| crystal | space group | system | method | remark | result | measured |
|---|---|---|---|---|---|---|
| MgSrB2O5 | P2_1/c, No. 14 | - | DFT-r2SCAN | - | formation energy -2.95 eV per atom | - |
| ReUB4 | P-3m1, No. 164 | - | DFT-r2SCAN | - | mean atomic volume 10.2 A^3/atom | - |
| Al2ScLuO6 (0 0 1) surface | Pmc2_1, No. 26 | - | DFT-r2SCAN | - | surface energy γ 1.78 J/m2 | - |
| Ga15V47TiBC16 (0 1 1) surface | P1, No. 1 | - | DFT-r2SCAN | - | surface energy γ 2.51 J/m2 | - |
| PbAs4O12 | R-3, No. 148 | - | DFT-r2SCAN | - | B0 57 GPa | - |
| MnCaC | P4/mmm, No. 123 | - | DFT-r2SCAN | - | formation energy 0.08 eV per atom | - |
| Pd2Lu3 | I4/mmm, No. 139 | - | r²SCAN+rVV10 | - | formation energy -0.72 eV per atom | - |
| ScNi2 | Fd-3m | - | r²SCAN, from the Fermi surface | - | mean plasma frequency 3.40 eV | - |
| Lu5Ge3 | Pnma, No. 62 | - | DFT-r2SCAN | - | calculated density 9.75 g/cm³; energy above the lowest-energy combination of other phases 52 meV atom⁻¹; E_coh 4.98 eV per atom; Fermi-level density of states 0.56 per eV per atom | - |
| Ni8Co | I4/mmm, No. 139 | - | DFT-r2SCAN | - | largest site-resolved magnetic moment 2.08 μ_B; μ_0M_s 0.97 T; magnitude of the spin polarisation of the Fermi-level density of states 68 %; energy advantage of parallel spin alignment over the best alternative arrangement 69 meV per magnetic atom | - |
| Nb2PSe2 | R-3m, No. 166 | - | DFT-r2SCAN | - | formation energy -0.93 eV per atom | - |
| Fe8SnSe18 | P21/c | - | r²SCAN+rVV10 | - | calculated density 7.12 g/cm³; energy above the lowest-energy combination of other phases 42 meV atom⁻¹; E_coh 3.70 eV per atom | - |
| AlPd7 | Fm-3m, No. 225 | - | DFT-r2SCAN | - | net magnetization 0.00 μB/atom | - |
| Zn2OH(OH) | Cmc21 | (010) surface | DFT-r2SCAN | - | surface energy γ 0.06 J/m2 | - |
| TaAl15Zn6Li2O32 | R-3m, No. 166 | - | DFT-r2SCAN | - | mean atomic volume 9.6 A^3/atom | - |
| perovskite HfCdO3 | - | - | DD-r²SCANH with spin-orbit coupling | - | offset of the lowest direct gap above the band gap computed with DD-r²SCANH 0.00 eV | - |
| Ti11Mo5N15 | P4mm | - | DFT-r2SCAN | - | formation energy -1.47 eV per atom | - |
| Al2SbP | P-4m2 | - | r²SCAN+rVV10 | - | mean atomic volume 24.4 A^3/atom | - |
| HgSc2HfS6 | Imma | - | DFT-r2SCAN | - | mean atomic volume 23.0 A^3/atom | - |
| Mn5O8 | R-3m | - | r²SCAN+U | - | μ_0M_s 1.59 T; energy advantage of parallel spin alignment over the best alternative arrangement 2.8 meV per magnetic atom | - |
| AgPd14CsBS2 | P3, No. 143 | - | DFT-r2SCAN | - | B0 68 GPa | - |
| Lu2Sr3Si3O12 (1 0 0) surface | Ia-3d, No. 230 | - | r²SCAN+rVV10 | may be polar | surface energy γ 1.81 J/m2 | - |
| AgSbO3 | C2/m, No. 12 | - | SCAN | - | calculated density 6.47 g/cm³ | - |
| ordered Rb0.5K0.5CuTe | Cm, No. 8 | hydrogen interstitial defect (H_i) | r²SCAN, against HSE06's band edges | - | deepest defect transition level, from the nearer of the VBM and CBM 0.13 eV; acceptor level above the VBM 0.13 eV | - |
| MgNi7Sn4O16 | R-3m | (10-11) surface | DFT-r2SCAN | may be polar | surface energy γ 1.62 J/m2 | - |
| Be2HfMg3B26 | P-1, No. 2 | - | r²SCAN+rVV10 | - | shear modulus of elasticity 179 GPa; modulus of elasticity in tension 408 GPa | - |
| GeSeS | P2_1/c, No. 14 | - | r²SCAN+D4 | - | formation energy -0.35 eV per atom | - |
| TiZr2Hf2C3N2 | Cm, No. 8 | dilute Cu impurity | DFT-r2SCAN | - | copper heat of solution 2.27 eV; solution energy of Cu at the solubility limit 2.27 eV; volume change per Cu solute atom 3.2 Å³; excess of the dissolution enthalpy at saturation over its element-referenced value 0.00 eV | - |
| cubic SrGeO3 | - | - | DFT-r2SCAN | - | B0 193 GPa | bulk modulus 203 GPa (powder, synchrotron X-ray diffraction at 22-55 GPa) |
| Zr32BC24N7 | P4/mmm | - | DFT-PBEsol | - | shear modulus of elasticity 179 GPa; modulus of elasticity in tension 430 GPa | - |
| GaVP4O14 | P2_1, No. 4 | - | r²SCAN+rVV10 | - | calculated density 3.33 g/cm³; energy above the lowest-energy combination of other phases 25 meV atom⁻¹; E_coh 5.43 eV per atom | - |
| SnInNi2O6 | R3, No. 146 | - | DFT-r2SCAN | - | calculated density 6.85 g/cm³; energy above the lowest-energy combination of other phases 53 meV atom⁻¹; E_coh 4.68 eV per atom | - |